Computed values

## Sc2In4O9 (P-3c1, #165)
G₀W₀@r2SCAN results
offset of the lowest direct bandgap above the fundamental bandgap in one-shot GW before excitonic corrections: 0.13 eV

## rhombohedral BFO
r2SCAN results
largest atom-resolved magnetic moment: 3.75 μB
volume magnetization μ0M: 0.00 T
FM stabilisation energy against the most favourable competing order: -281 meV per magnetic atom
expt.: ordered moment = 3.8 μB (for Fe, approximate); BiFeO3 (R3c): saturation magnetisation = 0.0146 T (nanostructure, 300 K, weak ferromagnetism, nanocrystalline film, from hysteresis loop)

## C6O3N6 (P21, #4)
r2SCAN+rVV10 results
hole polaron level above the VBM: 0.40 eV
hole self-trapping energy: 0.14 eV

## CsTlO2 (R-3m, #166)
r2SCAN results
abs(Ec↑ − Ec↓): 0.00 eV
energy separation to the next conduction band at the CBM: 3.67 eV
smallest energy separation to the next band among states near the valence band maximum: 0.00 eV
effective hole mass mh* along the direction of smallest mass: 1.50 m₀
hole effective mass in the heaviest direction: 2.13 m₀
depth of the highest opposite-spin valence state below the valence band maximum: 0.00 eV

## AgBi3(021) surface (Imm2, #44)
r2SCAN+rVV10 results
surface formation energy: 0.5 J m-2

## MnP-type iron monophosphide (Pnma, #62)
r2SCAN results
ΔEf: -0.5 eV/atom
expt.: formation enthalpy = -30 kcal/mol, or -0.65 eV/atom (298 K)

## Lu5Ga3 (P63/mcm, #193)
r2SCAN+rVV10 results
density: 9.58 g/cm^3
energy relative to competing phases: 26 meV atom⁻¹
energy of cohesion: 4.56 eV/atom
Fermi-level density of states: 1.10 per eV per atom

## Ag2WO4 (P-1)
HSE06 results
calculated band gap: 3.0 eV
expt.: Ag2WO4 (Fd-3m): band gap = 3.21 eV (powder, diffuse reflectance)

## Cs2Sn2Se5 (C2/c)
r2SCAN+rVV10 results
density: 4.99 g/cm^3
energy relative to competing phases: -6 meV atom⁻¹
energy of cohesion: 3.34 eV/atom

## Ni7Al16SnO32 (Cm, #8)
r2SCAN+U results
density: 4.53 g/cm^3
energy relative to competing phases: 111 meV atom⁻¹

## In6WO12(0001) surface (R-3, #148)
r2SCAN+rVV10 results
surface formation energy: 1.0 J m-2

## DyPd2Si2 (I4/mmm, #139)
r2SCAN results
volume: 17 Å³/atom

## Zn2TaN3 (Cmc21), (100) surface
r2SCAN+rVV10 results
surface formation energy: 1.3 J m-2

## Tl4Si5O12 (C2/c, #15)
PBE0 results
calculated band gap: 4.8 eV

## TiCuAl (Amm2), (120) surface
r2SCAN results
surface formation energy: 2.0 J m-2

## CaNiP2O7 (P-1, #2)
r2SCAN+U results
bulk modulus K: 87 GPa

## TlNi2S2 (I4/mmm, #139)
r2SCAN results
remark: the magnetic order is undecided
magnetic moment: 0.0 Bohr magnetons per atom

## Tb(SeO3)Cl (Pnma, #62)
r2SCAN+rVV10 results
bulk modulus K: 49 GPa

## RbMg4As2P (P4/mmm, #123)
r2SCAN+rVV10 results
magnetic moment: 0.0 Bohr magnetons per atom

## Ti8O13 (R-3, #148)
r2SCAN+U+rVV10 results
magnetic moment: 0.0 Bohr magnetons per atom

## Dion–Jacobson rubidium lanthanum tantalate
HSE06 results
magnetic moment: 0.0 Bohr magnetons per atom

## NdPd3S4 (Pm-3n, #223)
r2SCAN results
shear modulus: 35 GPa
E: 94 GPa

## scheelite-type CaZnF4
a hybrid's calculation of manganese's light (HSE06 ΔSCF on r2SCAN+U's structure, scaled to measurement) results
photon energy of Mn(II) emission: 2.347 eV

## Zr2ZnGa3(31-1) surface (Cm, #8)
r2SCAN results
remark: on the Ga side of (31−1), with the saddle 0.16 eV below the gas
dissociative adsorption barrier of gas-phase NH3 (r2SCAN): 0.00 eV

## Ag5Au4Zn2 (P2/m), (001) surface
r2SCAN results
surface formation energy: 0.9 J m-2

## PrMnO4(110) surface (P21/c, #14), slab: large
the study of adsorption in HSE06 (starting from r2SCAN's structures) results
E_ads of OH (HSE06): 2.134 eV

## hcp Y (P63/mmc), (20-23) surface
r2SCAN results
surface formation energy: 1.1 J m-2

## CuNb8Mo3O30(O2) (P1, #1), (01-2) surface
r2SCAN results
remark: may be polar
surface formation energy: 0.4 J m-2

## As4Se3S3 (Pmc21, #26)
r2SCAN+rVV10 results
ΔEf: -0.1 eV/atom

## Ba4YbSn11O16 (Pm, #6), spin polarisation off
r2SCANh results
volume: 19 Å³/atom

## Ti13O22(01-3) surface (P-1, #2), slab: large
r2SCAN results
hydrogen adsorption energy calculated with the r²SCAN functional: -0.537 eV

## L12 ZrAl3 (Pm-3m)
r2SCAN results
volume: 17 Å³/atom
expt.: ZrAl3 (I4/mmm): volume = 17.28 Å³/atom (diffraction)